First-principles data

According to PBEsol, Ga2AlNSb2 in I-4m2 has a wavenumber of the lowest-lying optical phonon at the Brillouin zone centre (negative if imaginary) of -224.7 cm^-1. According to r2SCAN, monoclinic ordered Sc₂Se₁.₅S₀.₅Te in C2 (-1% biaxial strain in the (010) plane) has a wavenumber of the lowest-lying optical phonon at the Brillouin zone centre (negative if imaginary) of 29.28 cm^-1, an average electronic part of the relative permittivity of 9.481 and a polarization-averaged long-wavelength refractive index of 3.079. According to PBEsol, monoclinic ordered Sc₀.₅In₀.₅N in C2/m (remark: without LO-TO splitting) has a maximum zone-center phonon frequency (no LO-TO splitting) of 584 cm^-1. At the HSE06 level, tetragonal ordered ZnSn₀.₅Si₀.₅Sb₂ in I4̄ shows a largest normal-mode wavenumber at the simulation cell's Brillouin-zone center of 336.3 cm^-1. At the r2SCAN level, monoclinic CdCu₂SiTe₃S in Cm shows a mean atomic volume of 26 Å³/atom. According to PBEsol, monoclinic Zn₂Mg₄S₄TeSe in Cm (+4.5% shear strain between [001] and [010]) (remark: without LO-TO splitting) has a maximum zone-center phonon frequency (no LO-TO splitting) of 350 cm^-1. According to HSE06, cuprite copper(I) oxide has a theoretical direct band gap of 1.964 eV. In experiments on Cu2O (Pn-3m), the band gap is 2.17 eV (cuprite). According to r2SCAN, Ba2CdO3 in C2/c has a formation enthalpy of -2.3 eV per atom. According to HSE06, ZrNbSiC in P63mc has a mean atomic volume of 15 Å³/atom. At the HSE06 level, tetragonal Pd₂Ta₃ in I4/mmm (on the lattice of V3Pd2) shows a theoretical electronic band gap of 0.0 eV. According to EAM (force field), orthorhombic Cu₇Co in Fmmm has a mean atomic volume of 12 Å³/atom. According to LDA, tetragonal CoYBN in P4/nmm has a formation enthalpy of -1.4 eV per atom. At the PBEsol level, rhombohedral LaK₂RbCl₆ in R3 (+3% uniaxial strain along [0001]) shows a wavenumber of the lowest-lying optical phonon at the Brillouin zone centre (negative if imaginary) of 50.37 cm^-1, an average electronic part of the relative permittivity of 2.443, a polarization-averaged long-wavelength refractive index of 1.563 and a signed birefringence (nε − nω) of -0.001. At the r2SCAN level, NbB2 in I41/amd shows a room-temperature resistivity of 9 μΩ cm. Experiment gives NbB2 (P6/mmm) a resistivity of 12 μΩ cm (295 K, handbook value). At the HSE06 level, tetragonal IrRuHfSi₂ in I4̄m2 shows a DOS near EF (about ±0.2 eV) of 0.311 states/eV per atom, a G_VRH of 110.6 GPa, an aggregate Young's modulus Y (VRH) of 285.3 GPa, a C11 of 367.3 GPa, a C12 of 164.8 GPa and a C13 of 142.5 GPa. At the PBEsol level, orthorhombic tin(IV) selenide (SnSe₂) in Fdd2 shows a length of lattice vector a of 13.28 angstrom, a unit-cell edge length b of 24.83 angstrom, a c of 7.363 angstrom, a D_calc of 4.541 g/cm^3, a mean nearest-neighbor separation of 2.547 angstrom and an average nearest-neighbor distance around Sn (CN = 4) of 2.550 angstrom. Experimentally, SnSe2 (trigonal, P-3m1) has a density of 6.01 g/cm³.